Compound	Symmetry	Case	Theory	Remark	Result	observed
GaAg<sub>2</sub>Tb	Fm-3m, cubic	[001] axis strained uniaxially by -0.8%	PBEsol	-	net moment 1.48 μB per atom	-
argutite (GeO<sub>2</sub>)	-	(001) in-plane biaxial strain of -1%	rigid-ion Morse (force field)	-	energy relative to the unstrained cell 3.068 meV/atom; mean in-plane stress, positive in tension -5.321 GPa	-
zinc telluride ZnTe	P6<sub>3</sub>mc, no. 186	-	HSE06@PBE	-	calculated smallest direct gap 2.240 eV	ZnTe (zincblende, F-43m): band gap 2.3 eV
SnSi<sub>2</sub>CGe<sub>2</sub>	Cm, no. 8	(001) in-plane biaxial strain of +2.4%	r²SCAN	-	lattice constant a 12.86 Å; lattice constant b 3.770 Å; lattice constant c 5.326 Å; density 4.715 g/cm³; mean distance to the nearest neighbour 2.164 Å; shortest distance from Si to its first shell of neighbours 1.910 Å	-
cesium gold thallium iodide Cs<sub>2</sub>AuTlI<sub>6</sub>	P4/mmm, no. 123	-	PET-OMat-S (machine-learned potential)	-	volume 45.7 Å³ per atom	-
Mn<sub>2</sub>SeTe	P2/m, no. 10	-3% axial strain in the [001] direction	HSE06	-	calculated band gap 1.34 eV	Mn2SeTe (alloy, P63mc): band gap 2.7 eV (film, UV-visible optical transmission)
InBSb2	R3m	-	AM05	-	volume 25.7 Å³ per atom	-
hexagonal Mg<sub>2</sub>Ni	P6<sub>2</sub>22, no. 180	(10-10) in-plane biaxial strain of +2.4%	PBEsol	-	density of states within about 0.4 eV of the Fermi level 0.535 states/eV per atom; energy relative to the unstrained cell 7.981 meV/atom; mean in-plane stress, positive in tension 2.943 GPa	-
potassium lithium gold sulfide KLiAu<sub>2</sub>S<sub>2</sub>	Amm2, no. 38	(001) plane strained biaxially by +1.6%, remaining dimensions unchanged	r2SCAN+D3(BJ)-ATM	-	calculated band gap 2.13 eV	-
manganese platinum antimonide MnPtSb	P4<sub>2</sub>/mmc, no. 131	-	rev-vdW-DF2	-	calculated band gap 0.00 eV	-
Nb<sub>2</sub>Zr<sub>2</sub>C<sub>3</sub>N	R-3m, no. 166	-	PET-MAD-S 1.6 (machine-learned potential)	-	energy of formation -1.00 eV per atom	-
InGaP2	P3m1	+2% uniaxial strain along [0001]	HSE06@PBE	-	calculated smallest direct gap 1.366 eV	unstrained Ga0.5In0.5P (alloy, F-43m): band gap 1.92 eV (298 K, totally disordered alloy, near 1:1 Ga:In)
HfZr<sub>2</sub>SiO<sub>8</sub>	Pmm2, no. 25	-	SevenNet-l3i5 (machine-learned potential)	-	lowest optical phonon at the zone centre (negative if imaginary) -220.2 cm⁻¹	-
TaWMo intermetallic	Amm2, no. 38	-	MACE-MPA-0 (machine-learned potential)	-	energy of formation -0.12 eV per atom	-
sodium lithium cadmium bromide Na<sub>3</sub>Li<sub>3</sub>CdBr<sub>8</sub>	C2/m, no. 12	(100) in-plane biaxial strain of -0.75%	PBEsol	-	mean electron mass 0.37 electron masses	-
cobalt copper telluride Co<sub>3</sub>CuTe<sub>4</sub>	P2/m, no. 10	-	LDA	doubtful: it includes the strain energy of another functional's geometry	energy of formation -0.09 eV per atom	-
scandium aluminum indium nitride Sc<sub>4</sub>AlInN<sub>6</sub>	C2, no. 5	-	PBE	-	volume 11.3 Å³ per atom	-
lithium vanadium fluoride LiVF<sub>3</sub>	P6<sub>3</sub>/mmc, no. 194	-	PBEsol	not the ground state	net moment 0.60 μB per atom	-
cobalt nickel silicide Co<sub>4</sub>NiSi<sub>10</sub>	R-3m, no. 166	sheared by +1.5% between the [1-100] and [0001] axes	r²SCAN	-	density of states within about 0.4 eV of the Fermi level 0.275 states/eV per atom; energy relative to the unstrained cell 0.679 meV/atom; shear stress 1.141 GPa	-
rock-salt LaS	Fm-3m, no. 225	-	r²SCAN	-	density of states within about 0.2 eV of the Fermi level 0.545 states/eV per atom; mean Fermi velocity 7.365 10⁵ m/s	-
cubic SrHfO<sub>3</sub>	Pm-3m, no. 221	-	PBEsol	-	density 7.591 g/cm³; lattice constant a 4.096 Å; shortest distance from Hf to another atom 2.048 Å	a = 4.08 Å (E2_1 (perovskite type), listed as cubic, diffraction); SrHfO3 (orthorhombic perovskite, Pnma): density 7.6 g/cm³
calcium chloride CaCl<sub>2</sub>	-	free-standing 2D crystal, in-plane strain: +1.2%, biaxial	HSE06	-	calculated band gap 7.30 eV	-
Sb	Fm-3m, no. 225	-	LDA	-	volume 26.4 Å³ per atom	volume 24.49 Å³/atom (diffraction)
silver indium oxide AgInO<sub>2</sub>	P4mm, no. 99	-	PBE+D3(BJ)	doubtful	density of states within about 0.2 eV of the Fermi level 0.338 states/eV per atom; mean Fermi velocity 1.916 10⁵ m/s	-
Sn<sub>2</sub>CGe	Cm, no. 8	-	PBEsol	-	density of states within about 0.4 eV of the Fermi level 0.194 states/eV per atom	-
tungsten molybdenum sulfide WMo<sub>3</sub>S<sub>8</sub>	P-6m2, no. 187	-	PBE+D3(BJ)	-	lattice constant a 3.149 Å; lattice constant c 24.17 Å; density 5.825 g/cm³; mean distance to the nearest neighbour 2.401 Å	-
Cd<sub>2</sub>SSe	-	free-standing 2D crystal	optB88-vdW	-	calculated smallest direct gap 1.700 eV	-
CuAu-I ordered InGaAs<sub>2</sub>	P-4m2, no. 115	-	PET-OMAD-S (machine-learned potential)	-	volume 25.4 Å³ per atom	-
ZrMoPCl	Pmm2	-	PET-OMAD-S (machine-learned potential)	doubtful: it includes the strain energy of another functional's geometry	energy of formation -0.73 eV per atom	-
η2-AlCu	-	initialized in the C2/m phase	PBE+D3(BJ)	-	density of states within about 0.2 eV of the Fermi level 0.197 states/eV per atom	-
niobium molybdenum chromium nitride NbMo<sub>2</sub>CrN<sub>4</sub>	P2/m, no. 10	+2.25% axial strain in the [100] direction	PBEsol	-	lattice constant a 4.980 Å; lattice constant b 2.809 Å; lattice constant c 5.530 Å; density 8.433 g/cm³; mean distance to the nearest neighbour 2.120 Å; shortest distance from Mo to its first shell of neighbours 2.131 Å	-
ruthenium cobalt nickel germanide RuCoNi<sub>2</sub>Ge<sub>4</sub>	Pm, no. 6	(001) in-plane biaxial strain of -1.5%	MACE-MPA-0 (machine-learned potential)	-	volume 13.8 Å³ per atom	-